DFT results

When NaFePdF6 in P312 is calculated with PET-OMat, harmonic (on a structure that the potential relaxed and DFT didn't), the lowest Γ-point optical phonon frequency from a machine-learned potential (negative if imaginary) is 94 cm-1, the highest Γ-point phonon frequency without LO-TO splitting (machine-learning potential) is 465 cm-1, the minimum phonon frequency over cell-doubling q-points with a machine-learned interatomic potential (negative values denote imaginary frequencies) is -6 cm-1 and the phonon ω_max (MLIP) is 492 cm-1. We ran PET-OMat, harmonic (on a structure that the potential relaxed and DFT didn't) on Ca3La3Sb4 in P4/nmm and found that its lowest Γ-point optical phonon frequency from a machine-learned potential (negative if imaginary) is 17 cm-1, its highest Γ-point phonon frequency without LO-TO splitting (machine-learning potential) is 225 cm-1, its minimum phonon frequency over cell-doubling q-points with a machine-learned interatomic potential (negative values denote imaginary frequencies) is 9 cm-1, its MLIP minimum phonon frequency ω_min (negative if imaginary, otherwise 0) is 0 cm-1, its phonon ω_max (MLIP) is 240 cm-1 and its average vibrational frequency calculated with a machine-learned force field is 109 cm-1. When Tm2Zr2O5Te2 in I4/mmm is calculated with a learned potential, harmonic, on a structure that the potential relaxed and DFT didn't, the lowest Γ-point optical phonon frequency from a machine-learned potential (negative if imaginary) is 30 cm-1, the highest Γ-point phonon frequency without LO-TO splitting (machine-learning potential) is 829 cm-1, the minimum phonon frequency over cell-doubling q-points with a machine-learned interatomic potential (negative values denote imaginary frequencies) is -48 cm-1, the MLIP minimum phonon frequency ω_min (negative if imaginary, otherwise 0) is -48 cm-1 and the phonon ω_max (MLIP) is 886 cm-1. We ran PET-MAD, harmonic (on a structure that the potential relaxed and DFT didn't) on YNbN2I2 in P2/c and found that its lowest Γ-point optical phonon frequency from a machine-learned potential (negative if imaginary) is 26 cm-1, its highest Γ-point phonon frequency without LO-TO splitting (machine-learning potential) is 751 cm-1, its minimum phonon frequency over cell-doubling q-points with a machine-learned interatomic potential (negative values denote imaginary frequencies) is -25 cm-1, its MLIP minimum phonon frequency ω_min (negative if imaginary, otherwise 0) is -25 cm-1 and its phonon ω_max (MLIP) is 755 cm-1. We ran PET-OMat, harmonic (on a structure that the potential relaxed and DFT didn't) on EuAsO4 in I41/amd and found that its lowest Γ-point optical phonon frequency from a machine-learned potential (negative if imaginary) is 95 cm-1, its highest Γ-point phonon frequency without LO-TO splitting (machine-learning potential) is 800 cm-1, its minimum phonon frequency over cell-doubling q-points with a machine-learned interatomic potential (negative values denote imaginary frequencies) is 47 cm-1, its MLIP minimum phonon frequency ω_min (negative if imaginary, otherwise 0) is 0 cm-1, its phonon ω_max (MLIP) is 808 cm-1 and its average vibrational frequency calculated with a machine-learned force field is 336 cm-1. Experiment gives it a highest zone-centre phonon of 880.5 cm⁻¹ (1.5 K, Raman scattering). When Cs2KCdCl5 in Ima2 is calculated with PET-MAD, harmonic (on a structure that the potential relaxed and DFT didn't), the lowest Γ-point optical phonon frequency from a machine-learned potential (negative if imaginary) is 42 cm-1, the highest Γ-point phonon frequency without LO-TO splitting (machine-learning potential) is 291 cm-1, the minimum phonon frequency over cell-doubling q-points with a machine-learned interatomic potential (negative values denote imaginary frequencies) is -38 cm-1, the MLIP minimum phonon frequency ω_min (negative if imaginary, otherwise 0) is -38 cm-1 and the phonon ω_max (MLIP) is 291 cm-1. We ran PET-OMat, harmonic (on a structure that the potential relaxed and DFT didn't) on KCr2F6 in P-1 and found that its lowest Γ-point optical phonon frequency from a machine-learned potential (negative if imaginary) is 37 cm-1, its highest Γ-point phonon frequency without LO-TO splitting (machine-learning potential) is 569 cm-1, its minimum phonon frequency over cell-doubling q-points with a machine-learned interatomic potential (negative values denote imaginary frequencies) is 4 cm-1, its MLIP minimum phonon frequency ω_min (negative if imaginary, otherwise 0) is 0 cm-1, its phonon ω_max (MLIP) is 618 cm-1 and its average vibrational frequency calculated with a machine-learned force field is 259 cm-1. We ran a learned potential, harmonic, on a structure that the potential relaxed and DFT didn't on Cs2SiIF5 in P-6m2 and found that its lowest Γ-point optical phonon frequency from a machine-learned potential (negative if imaginary) is -69 cm-1, its highest Γ-point phonon frequency without LO-TO splitting (machine-learning potential) is 908 cm-1, its minimum phonon frequency over cell-doubling q-points with a machine-learned interatomic potential (negative values denote imaginary frequencies) is -68 cm-1, its MLIP minimum phonon frequency ω_min (negative if imaginary, otherwise 0) is -69 cm-1 and its phonon ω_max (MLIP) is 951 cm-1. When Mn5O8 in C2/m is calculated with a learned potential, harmonic, on a structure that the potential relaxed and DFT didn't, the lowest Γ-point optical phonon frequency from a machine-learned potential (negative if imaginary) is 180 cm-1, the highest Γ-point phonon frequency without LO-TO splitting (machine-learning potential) is 668 cm-1, the minimum phonon frequency over cell-doubling q-points with a machine-learned interatomic potential (negative values denote imaginary frequencies) is 62 cm-1, the MLIP minimum phonon frequency ω_min (negative if imaginary, otherwise 0) is 0 cm-1, the phonon ω_max (MLIP) is 689 cm-1 and the average vibrational frequency calculated with a machine-learned force field is 396 cm-1. When Rb2GeBr6 in Fm-3m is calculated with a learned potential, harmonic, on a structure that the potential relaxed and DFT didn't, the lowest Γ-point optical phonon frequency from a machine-learned potential (negative if imaginary) is 25 cm-1, the highest Γ-point phonon frequency without LO-TO splitting (machine-learning potential) is 238 cm-1, the minimum phonon frequency over cell-doubling q-points with a machine-learned interatomic potential (negative values denote imaginary frequencies) is 26 cm-1, the MLIP minimum phonon frequency ω_min (negative if imaginary, otherwise 0) is 0 cm-1, the phonon ω_max (MLIP) is 267 cm-1 and the average vibrational frequency calculated with a machine-learned force field is 106 cm-1. We ran a learned potential, harmonic, on a structure that the potential relaxed and DFT didn't on Sr4FeO5 in Immm and found that its lowest Γ-point optical phonon frequency from a machine-learned potential (negative if imaginary) is 73 cm-1, its highest Γ-point phonon frequency without LO-TO splitting (machine-learning potential) is 665 cm-1, its minimum phonon frequency over cell-doubling q-points with a machine-learned interatomic potential (negative values denote imaginary frequencies) is 41 cm-1, its MLIP minimum phonon frequency ω_min (negative if imaginary, otherwise 0) is 0 cm-1, its phonon ω_max (MLIP) is 710 cm-1 and its average vibrational frequency calculated with a machine-learned force field is 246 cm-1. When BiBeCl5 in C2/c is calculated with PET-MAD, harmonic, on a structure that the potential relaxed and DFT didn't, the lowest Γ-point optical phonon frequency from a machine-learned potential (negative if imaginary) is 19 cm-1, the highest Γ-point phonon frequency without LO-TO splitting (machine-learning potential) is 613 cm-1, the minimum phonon frequency over cell-doubling q-points with a machine-learned interatomic potential (negative values denote imaginary frequencies) is 11 cm-1, the MLIP minimum phonon frequency ω_min (negative if imaginary, otherwise 0) is 0 cm-1, the phonon ω_max (MLIP) is 647 cm-1 and the average vibrational frequency calculated with a machine-learned force field is 202 cm-1. We ran PET-OMat, harmonic (on a structure that the potential relaxed and DFT didn't) on BeMnAl2O6 in P21 and found that its lowest Γ-point optical phonon frequency from a machine-learned potential (negative if imaginary) is 180 cm-1, its highest Γ-point phonon frequency without LO-TO splitting (machine-learning potential) is 897 cm-1, its minimum phonon frequency over cell-doubling q-points with a machine-learned interatomic potential (negative values denote imaginary frequencies) is 107 cm-1, its MLIP minimum phonon frequency ω_min (negative if imaginary, otherwise 0) is 0 cm-1, its phonon ω_max (MLIP) is 967 cm-1 and its average vibrational frequency calculated with a machine-learned force field is 482 cm-1. We ran a learned potential, harmonic, on a structure that the potential relaxed and DFT didn't on MgBH5 in I212121 and found that its lowest Γ-point optical phonon frequency from a machine-learned potential (negative if imaginary) is -32 cm-1, its highest Γ-point phonon frequency without LO-TO splitting (machine-learning potential) is 2455 cm-1, its minimum phonon frequency over cell-doubling q-points with a machine-learned interatomic potential (negative values denote imaginary frequencies) is -60 cm-1, its MLIP minimum phonon frequency ω_min (negative if imaginary, otherwise 0) is -60 cm-1 and its phonon ω_max (MLIP) is 2457 cm-1. We ran a learned potential, harmonic, on a structure that the potential relaxed and DFT didn't on La2Be2TiO7 in P-421m and found that its lowest Γ-point optical phonon frequency from a machine-learned potential (negative if imaginary) is 96 cm-1, its highest Γ-point phonon frequency without LO-TO splitting (machine-learning potential) is 960 cm-1, its minimum phonon frequency over cell-doubling q-points with a machine-learned interatomic potential (negative values denote imaginary frequencies) is 70 cm-1, its MLIP minimum phonon frequency ω_min (negative if imaginary, otherwise 0) is 0 cm-1, its phonon ω_max (MLIP) is 1012 cm-1 and its average vibrational frequency calculated with a machine-learned force field is 418 cm-1. When Cs3NiO2(O2)2 in C2/c is calculated with PET-OMat, harmonic, on a structure that the potential relaxed and DFT didn't, the lowest Γ-point optical phonon frequency from a machine-learned potential (negative if imaginary) is 25 cm-1, the highest Γ-point phonon frequency without LO-TO splitting (machine-learning potential) is 1161 cm-1, the minimum phonon frequency over cell-doubling q-points with a machine-learned interatomic potential (negative values denote imaginary frequencies) is -10 cm-1 and the phonon ω_max (MLIP) is 1161 cm-1.